First-principles data

formula	space group	functional	remark	maximum zone-center phonon frequency (no LO-TO splitting) [cm-1]	experimental value
brucite magnesium hydroxide	-	PET-OMat, harmonic, on a structure that the potential relaxed and DFT didn't	without LO-TO splitting	3775	highest zone-centre phonon 3698 cm⁻¹ (brucite, A2u O-H stretch, IR-active)
rutile magnesium fluoride	P4_2/mnm	revPBE+D3	without LO-TO splitting	503	highest zone-centre phonon 515 cm⁻¹ (polarized Raman scattering at room temperature)
rhombohedral Sb2Te3	R-3m	revPBE+D3	without LO-TO splitting	171	highest zone-centre phonon 165 cm⁻¹ (rhombohedral, Raman spectroscopy)
indium phosphide (InP)	-	vdW-DF2	without LO-TO splitting	263	highest zone-centre phonon 306.9 cm⁻¹ (zinc blende (B3), confocal micro-Raman)